Compound	Space group	Case	Theory	Remark	Computed Eg [eV]	experiment
TeSe2	No. 5	two-dimensional structure, 3 layers	GW (G0W0@r2SCAN)	-	2.15	-
Sr-Cu-Al compound Sr4Cu2Al3	No. 12	(010) face, 4.0 Å film	r2SCAN	-	0.00	-
Sc2AsTe	P63/mmc	(11-20) surface, 9.8 Å film	r2SCAN	-	0.00	-
calcium scandium hafnium nitride CaScHf2N4	No. 74	(110) face, 11.4 Å film	MS0	-	0.00	-
Rh-Cu compound RhCu5	No. 65	(100) face, 3.7 Å film	r2SCAN	-	0.00	-
Sr2InNbO6	P21/c	(010) surface, 8.6 Å film	HSE06	-	3.90	-
Ta5W3	R32	-	SG4	-	0.00	-
cadmium tin selenide Cd2SnSe4	No. 82	-	LDA	-	0.68	-
RbSnCl2I	P21/m	-	HSE12	-	2.89	-
silver indium titanium sulfide AgInTiS3	No. 63	-	HISS	-	0.60	-
potassium vanadium selenide KVSe2	No. 194	(11-20) face, 3.5 Å film	optPBE-vdW	doubtful: the cells may differ in a second way, such as a distortion that only some of them made, so their differences needn't come from the stated change	0.00	-
Mn-Fe-Al compound MnFeAl	No. 129	-	LDA	-	0.00	-
VTaCSe2	No. 156	two-dimensional structure, 1 layer	HSE06+D3(BJ)	-	0.00	-
zinc telluride ZnTe	No. 181	(11-20) face, 11.4 Å film	HSE06	-	1.19	bulk ZnTe (sphalerite, F-43m): band gap = 2.25 eV (at Γ)
Mo3Pd2N	P4132	(001) surface, 10.2 Å film	HSE06	-	0.00	-
Mg-La-Pd compound MgLaPd	No. 189	(10-10) face, 13.2 Å film	HSE06	-	0.00	-
Hf2V2C3	C2/m	(001) surface, 14.9 Å film	HISS	-	0.00	-
Ca2Pt2In	C2/c	-	HSE06	-	0.00	-
zirconium tin oxide ZrSnO4	No. 15	(001) face, 7.6 Å film	HSE06	-	4.09	-
MgCuP	P63mc	(10-10) surface, 10.2 Å film	HSE06	-	0.24	-
strontium manganese tin oxide Sr2Mn2SnO8	No. 12	(110) face, 5.2 Å film	HSE06	-	2.80	-
(101)-oriented Cs2SeF4Cl2 surface	No. 87	5.8 Å film	HISS+SOC	-	4.46	-
NbNi2Al	P4/mmm	-	MVS	-	0.00	NbNi2Al (Fm-3m): band gap = 0 eV (a metal, no gap)
Ag-Al compound Ag4Al5	No. 139	-	HSE06	-	0.00	-
ZrGeSeTe3	No. 36	two-dimensional structure, 1 layer	rVV10	-	0.89	-
Mg-Zr-Ni compound MgZrNi2	No. 38	(010) face, 8.4 Å film	PBEsol+DMFT	-	0.00	-
BaSrUCoO6	No. 216	-	PBEsol+SOC	doubtful	0.00	-
Pt-Pd-Cu compound PtPdCu2	-	thin film exposing the (110) face, about 8 Å thick, with Ag for the outermost Cu	HSE06	-	0.00	-
V-W-Cr compound V5W2Cr	No. 139	(100) face, 6.3 Å film	HSE06	-	0.00	-
zirconium niobium silicide ZrNbSi	No. 62	-	PBEsol	-	0.00	-
Ta3Pt	Pm-3n	-	TPSS	-	0.00	band gap = 0 eV (A15, a metal, no gap)
gold tin arsenide AuSnAs	No. 5	(100) face, 10.0 Å film	HISS	-	0.00	-